DFT results

Compound & Space group & System & Functional & Remark & Result & experiment \\
\hline
zinc-blende indium nitride & - & +4.5% shear strain between [110] and [001] & DFT (r2SCAN) & - & strain energy 8.193 meV/atom; τ 3.765 GPa & - \\
In$_3$Au$_4$La & P4/mmm, No. 123 & - & r2SCAN+rVV10 & doubtful: it includes the strain energy of another functional's geometry & formation enthalpy -0.41 eV per atom & - \\
NaCl-type mercuric oxide & - & at 8 GPa & DFT (r2SCAN) & - & a-axis length 4.791 Å; density 13.08 g/cm^3; average nearest-neighbor distance 2.396 Å; minimum distance from Hg to its nearest neighbors 2.396 Å; first-shell Hg bond distance (max.) 2.396 Å; volumetric strain -5.059 % & HgO (montroydite, Pnma) at ambient pressure: density 11.209 g/cm³ (X-ray density) \\
In$_3$Pt$_2$ & P$\bar{3}$m1, No. 164 & -1% uniaxial strain along [11-20] & DFT (r2SCAN) & - & a-axis length 4.571 Å; cell length c 5.604 Å; density 12.12 g/cm^3; average nearest-neighbor distance 2.739 Å; minimum distance from Pt to its nearest neighbors 2.728 Å; first-shell Pt bond distance (max.) 3.235 Å & unstrained In3Pt2 (D5_13, P-3m1): a = 4.53, c = 5.51 Å \\
MoNb & Pm$\bar{3}$m, No. 221 & - & DFT-PBEsol & - & bulk modulus B 233 GPa & - \\
Au$_3$Ni$_{12}$Co & P4/mmm, No. 123 & - & hybrid DFT (HSE06) & doubtful: the cell isn't fully relaxed & cell volume per atom 12.9 Å³/atom & - \\
SnCo$_2$Ni$_5$ & I4/mmm, No. 139 & - & optB88-vdW & - & N(E) within ~0.2 eV of E$_F$ 1.019 states/eV per atom; spin polarization near the Fermi level -51.70 %; largest atomic spin magnetic moment 1.605 Bohr magnetons & - \\
ZnY2SnN4 & I-42m & - & SevenNet-0 (machine-learned potential) & - & lowest optical phonon frequency at Γ (imaginary shown as negative) 131.5 1/cm & - \\
ZrS (zirconium monosulfide) & P$\bar{6}$2m, No. 189 & - & SCAN & - & computed VBM–CBM gap 0.00 eV & ZrS (NaCl type, Fm-3m): band gap 0 eV (a metal, no gap) \\
Ga$_3$SbSe$_2$Te$_4$ & Pm, No. 6 & - & MACE-MPA-0+D3(BJ) (machine-learned potential) & doubtful: it relaxed to a cell whose proportions differ from the given one's by over 8% & lowest optical phonon frequency at Γ (imaginary shown as negative) -59.76 1/cm & - \\
CaSbO$_3$ & C2/m, No. 12 & - & DFT (r2SCAN) & - & lowest optical phonon frequency at Γ (imaginary shown as negative) 29.75 1/cm & - \\
MnAuLi & I4mm & spins parallel & DFT (r2SCAN) & - & cell volume per atom 15.7 Å³/atom & - \\
perovskite AlTi$_3$N & - & - & hybrid DFT (HSE06) & - & computed VBM–CBM gap 0.00 eV & - \\
TaScSr$_2$O$_6$ & P4/mmm, No. 123 & +1.5% uniaxial strain along [001], other dimensions held & DFT (r2SCAN) & - & strain energy 2.482 meV/atom; longitudinal stress in uniaxial tension (+) or compression (−) 4.282 GPa & - \\
PbCs$_2$Cl$_2$At$_2$ & I4/mmm, No. 139 & - & hybrid DFT (HSE06) & - & computed VBM–CBM gap 3.06 eV & - \\
Al$_4$Te$_2$SeS & R3m, No. 160 & - & r2SCAN+rVV10 & - & CBM effective mass 0.45 m_0 & - \\
Fe3S4 & C2/m & - & DFT-PBEsol & - & cell volume per atom 12.5 Å³/atom & Fe3S4 (R-3m): volume 17.13 Å³/atom (diffraction) \\
CrZr$_2$Hf$_2$N$_5$ & Immm, No. 71 & spins alternating (001) planes & DFT-PBEsol & - & computed VBM–CBM gap 0.00 eV & - \\
Mg2SnGeO4 & Cm & - & DFT (LDA) & doubtful: it includes the strain energy of another functional's geometry & formation enthalpy -2.11 eV per atom & - \\
IrYGe$_2$ & Cmcm, No. 63 & at 9 GPa & HSEsol & - & N(E) within ~0.2 eV of E$_F$ 0.327 states/eV per atom & - \\
InV$_2$FeN & P4/mmm, No. 123 & - & rMGGAC & - & computed VBM–CBM gap 0.00 eV & - \\
Zn$_4$Y$_6$CdMg & P4/mmm, No. 123 & - & DFT (r2SCAN) & without LO-TO splitting & highest Γ-point phonon frequency 224 1/cm & - \\
CoMoTi$_4$ & Cmmm, No. 65 & - & DFT (r2SCAN) & - & θ$_D$^el 393.3 K & - \\
Cd$_2$MgCl$_6$ & C2/m, No. 12 & on the lattice of MgZn2Cl6 & hybrid DFT (HSE06) & - & CBM effective mass 0.40 m_0 & - \\